Zr3Ti3CoS2 in P-62m by DFT (PBEsol) → average volume per atom 16 A^3/atom
rhombohedral Cu1 Pt3 in R-3m by N12 → density of electronic states g(E) within roughly 0.2 eV on either side of the Fermi level 1.213 states/eV per atom, Fermi-surface average of v_F 3.905 10⁵ m/s
monoclinic Ag1 Au1 Ca1 S4 Si1 in C2 by r2SCAN0 → E_onset (α = 10 μm⁻¹) 4.389 eV, 589 nm reflectivity 16.45 %, n(589 nm) 2.364, absorption index k at 589 nm 0.000, n(193 nm) 2.754, absorption index k at 193 nm 1.592
monoclinic ordered La2CoSi0.5Ge1.5 in Cm by DFT (PBEsol) → density of electronic states g(E) within roughly 0.4 eV on either side of the Fermi level 0.836 states/eV per atom, mixing energy relative to La2CoGe2 and La2CoSi2 in the C2/m structure -8.340 meV atom⁻¹
LaNi4Ge2 in I4/mcm, (101) surface, 5.2 Å film by DFT (PBEsol) → density of electronic states g(E) within roughly 0.2 eV on either side of the Fermi level 0.778 states/eV per atom
triclinic Cu1 O8 P2 Zn2 in P-1, (001) face, thickness t = 12.3 Å by BEEF-vdW → largest on-site spin moment 0.608 μ_B
monoclinic Al1 Au1 S2 in P2/c, (010) face, thickness t = 3.5 Å by HSE06 hybrid DFT → electron affinity 3.1 eV
cubic KTaO3 by HSE06 hybrid DFT → theoretical largest spacing between adjacent energy levels near the Fermi level 3.456 eV, theoretical ε(lowest unoccupied) − ε(highest occupied) 3.456 eV [observed: band gap = 3.5 eV (powder, diffuse reflectance)]
cubic Ca1 Ge1 Li2 in Fm-3m, neutral vacant Li site, 64-atom supercell, referenced to the pure elements by r2SCAN meta-GGA (remark: doubtful) → E_form -0.3 eV
tetragonal ordered Ta0.5Nb0.5W in P4/mmm by r2SCAN+SOC → theoretical E_gap 0.0 eV
BaPdSi3 in I4mm, (100) surface, 4.4 Å film by DFT (PBEsol) → WF 3.6 eV
wurtzite BeO, Ag dopant on a Be site, site fraction 1/18 by r2SCAN meta-GGA → a-axis lattice constant 2.739 Å, c-axis lattice parameter 4.489 Å, average distance from the dopant site to its 4 nearest neighbors 2.061 Å, change in average atomic volume 6.035 %